formula  symmetry  system  functional  remark  result  experiment
As2CuGa3Se2  P-4m2, tetragonal  at 1.5 GPa  OFR2  -  volume 22 Å3/atom  -
antifluorite CMg2  -  (110)-plane biaxial strain: +2.25%  AK13  -  orientationally averaged electronic relative permittivity εr,∞ 8.217; polarization-averaged long-wavelength refractive index 2.867  -
N2Zr3  R-3m, rhombohedral  uniaxial [1-100] strain of +2.4%  DFT (r2SCAN)  -  a-axis lattice constant 3.320 Å; lattice parameter c 23.52 Å; ρ 6.793 g cm⁻³; average distance from each atom to its closest neighbor 2.294 Å; shortest N nearest-neighbour distance 2.294 Å; longest N bond length in the first coordination shell 2.339 Å  -
BrTeY  Pmmn, orthorhombic  (001)-plane biaxial strain: +2%  GW (G0W0@HSE06)  -  calculated Eg (direct) 3.012 eV  -
Se5Te3Zr4  Cm, monoclinic  -  rVV10  -  ΔEf -1.1 eV atom⁻¹  -
Cu2ScAlSe4  I-42m  -  GW (G0W0@HSE06)  -  calculated Eg (direct) 2.549 eV  -
YTlSTe  R3m  -  rSCAN  doubtful: it includes the strain energy of another functional's geometry  ΔEf -1.5 eV atom⁻¹  -
NaGeCl3  R3c  +0.75% biaxial strain in the (0001) plane  hybrid DFT (HSE06)  -  calculated Eg 4.8 eV  -
Al2Cu2HfPd2Zr  P-4m2, tetragonal  -  DFT-PBEsol  -  D(E) averaged from about 0.2 eV below to about 0.2 eV above EF 0.411 states/eV per atom; polycrystalline shear modulus in the Voigt-Reuss-Hill approximation 36.96 GPa; VRH Young's modulus 102.8 GPa; elastic stiffness c11 218.6 GPa; elastic stiffness c12 107.6 GPa; elastic stiffness c13 143.9 GPa  -
F8InPd2  C2/m, monoclinic  -  hybrid DFT (HSE06)  -  calculated Eg 0.0 eV  -
CCdN2  R-3m, rhombohedral  -  hybrid DFT (HSE06)  -  volume 13 Å3/atom  volume 13.10 Å³/atom (diffraction)
In2BiSbS6  Pmn21  -0.75% biaxial strain in the (100) plane  hybrid DFT (HSE06)  -  longest S bond length in the first coordination shell 3.137 Å; out-of-plane strain normal to (100) 0.236 %  -
AgZn2Zr  P4/mmm, tetragonal  -  DFT (r2SCAN)  -  ρ0λ within the basal plane 9.096 10⁻¹⁶ Ω m²; out-of-plane (c-axis) ρλ product 10.79 10⁻¹⁶ Ω m²  -
Ga2NP  R3m, rhombohedral  +3% equibiaxial strain in (0001), other strain components zero  DFT-PBEsol  without LO-TO splitting  maximum zone-center phonon frequency (no LO-TO splitting) 597 1/cm  -
Pb5S4Se  R3m  -  DFT (r2SCAN)  -  ΔEf -0.6 eV atom⁻¹  -
Cs2PbCl5Br  I4mm  -  DFT-PBEsol  -  electron effective mass 0.40 m₀  -